Calculations on Ni₇Ge [P-6m2] (ε_biax = +3.6% in the (0001) plane) with PBEsol+SOC yield a magnetic moment of 0.32 μB/atom.
With HISS, we obtain for WRu [Pm-3m] (with the lattice vectors of TiRu) a magnetic moment of 0.76 μB/atom.
Calculations on Ca3Fe2O5Br2 [I4/mmm] (-4.5% biaxial strain in the (001) plane, other dimensions held) with rev-vdW-DF2 yield a magnetic moment of 0.40 μB/atom.
Calculations on FeSbO₄ [C2] with LC-ωPBE yield a magnetic moment of 0.00 μB/atom.
With HSE, we obtain for Rh₂CoNiAl₄ [R-3m] (with the lattice vectors of Rh₂CoPtAl₄) a magnetic moment of 0.26 μB/atom.
With HSEsol, we obtain for MgNi₂O₄ [I4₁/a] (in the ferromagnetic phase) a magnetic moment of 0.29 μB/atom.
With DFT-LDA, we obtain for RuIr₃Co₄ [C2/m] (parallel spins) a magnetic moment of 0.52 μB/atom.
With r²SCAN, we obtain for MnPd₂PtNi₄ [P4/mmm] a magnetic moment of 1.03 μB/atom.
Calculations on Hf₃Mn₃Ru₄Ir₂ [P4/mmm] with HSEsol yield a magnetic moment of 1.00 μB/atom.
Calculations on Mg₃VO₄ [Cmmm] with GGA-PBEsol yield a magnetic moment of 0.00 μB/atom.
With GGA-PBEsol, we obtain for Ce₂MnIr₂ [C2/m] a magnetic moment of 0.00 μB/atom.
Calculations on NiPt [Amm2] (+1% uniaxial strain along [001]) with GGA-PBEsol yield a magnetic moment of 0.55 μB/atom. Experimentally, unstrained Ni0.5Pt0.5 (alloy, Fm-3m) has a saturation moment per atom of 0.22 μB (average moment per atom).
Calculations on ZnNi₂Br₆ [P-31m] (with the lattice vectors of CdNi₂Br₆) with HSE yield a magnetic moment of 0.44 μB/atom.
With rVV10, we obtain for USSe [Pnma] (ε_[100] = +0.5%, uniaxial) a magnetic moment of 0.67 μB/atom. When unstrained USSe (Pnma) is measured, the saturation moment per atom is 0.5 μB (magnetisation).
With GGA-PBEsol, we obtain for layered LiCrO₂ (under uniaxial strain of +1.6% in the [0001] direction, other dimensions fixed) (remark: not the ground state) a magnetic moment of 0.75 μB/atom.
With HSE, we obtain for UAu2 [Cmmm] a magnetic moment of 0.00 μB/atom.
Calculations on CoPdNi₃ [Imm2] (ε_[001] = -1.2%, uniaxial) with GGA-PBEsol yield a magnetic moment of 0.80 μB/atom.
With DFT-LDA, we obtain for PuCoC₂ [Amm2] (ε_biax = +0.75% in the (001) plane) a magnetic moment of 1.17 μB/atom.
Calculations on BaSrFe₂O₆ [P4/mmm] (uud state) with WC (remark: doubtful) yield a magnetic moment of 0.22 μB/atom.
Calculations on NdPt₂Si₂ [I4/mmm] with optB86b-vdW+U+SOC yield a magnetic moment of 0.62 μB/atom.
Calculations on HMnOI [Pmc2₁] with r²SCAN yield a magnetic moment of 0.00 μB/atom.
Calculations on MnFe3 [P63/mmc] with AM05 yield a magnetic moment of 0.00 μB/atom.
With LDA+SOC, we obtain for Co₃Ni [R-3m] (ε_biax = +3% in the (0001) plane) a magnetic moment of 1.36 μB/atom.
With LAK, we obtain for Sr3MgFe2O9 [P-3m1] a magnetic moment of 0.00 μB/atom.